- cubic TaC: AM05 V/N 10.9 Å³ per atom [experiment: volume 11.04 Å³/atom (diffraction)]
- ZrTe3 (P4/mmm): MACE-MPA-0 (machine-learned potential) arithmetic mean of the Voigt and Reuss shear moduli 11.23 GPa, VRH Young's modulus 31.88 GPa, elastic stiffness coefficient c11 85.08 GPa, elastic stiffness coefficient c12 79.36 GPa, elastic stiffness coefficient c13 36.46 GPa, elastic stiffness coefficient c33 117.2 GPa
- Bi2SO5 (Cm), at p = 5 GPa: DFT (LDA) computed minimum direct energy gap 2.777 eV
- Sr2CdO3 (I4/mmm): HSE12 m_e* 0.34 m₀
- SrAu2Se2 (C2/c): DFT-PBEsol m_e* 0.24 m₀
- Cd2Zn3Se3Te2 (Cm): PET-OMAD-S+D3(BJ) (machine-learned potential) arithmetic mean of the Voigt and Reuss shear moduli 20.07 GPa, VRH Young's modulus 53.87 GPa, Poisson's ratio (Voigt–Reuss–Hill average) 0.342, v_L (polycrystal) 3.772 km s⁻¹, S-wave velocity of the polycrystalline material 1.849 km s⁻¹, Debye temperature derived from elastic moduli 209.2 K
- CrB-type MoB, +1.6% uniaxial deformation along [010]: r²SCAN+D3(BJ)-ATM strain energy per atom 3.428 meV per atom, σ (uniaxial, tension positive) 6.522 GPa
- hexaiodobenzene (C6I6), (001) biaxial strain, ε = -1.5%: rVV10 V/N 24.4 Å³ per atom [experiment: unstrained C6I6 (P21/c): volume 25.07 Å³/atom (100 K, diffraction)]
- BaLuCuFeO5 (P4mm), +0.75% uniaxial deformation along [110]: MS-PBEl (remark: not the ground state) net magnetic moment μ 0.54 μ_B/atom
- Li2CdSn (Fm-3m), cell parameters taken from Li2CdGe: DFT-PBEsol computed E_g 0.00 eV
- Co3Ni (P63/mmc): DFT-r2SCAN DOS within ~0.2 eV of E_F 0.544 states/eV per atom, degree of spin polarisation around E_F -55.59 %, highest spin moment of any atom 1.848 μB
- MoRuIrO6 (P3m1), under biaxial strain of -3.6% in the (0001) plane, other dimensions fixed: DFT-HSE06 net magnetic moment μ 0.20 μ_B/atom
- monoclinic Y2O3 (C2/m), at 10 GPa: DFT (LDA) m_e* 1.13 m₀
- NaBaZnSb (F-43m), on the lattice of NaBaHgSb: DFT-HSE06 average distance from each atom to its closest neighbor 3.493 Å, mean distance d_avg of the 8 nearest atoms from the Zn site 3.493 Å
- alpha-FeSi2: WC DOS within ~0.2 eV of E_F 0.403 states/eV per atom, mean Fermi velocity ⟨v_F⟩ 2.334 10⁵ m/s
- SiO2 (P6_322), -0.8% uniaxial deformation along [11-20]: SevenNet-l3i5 (machine-learned potential) strain energy per atom 0.254 meV per atom, σ (uniaxial, tension positive) -0.604 GPa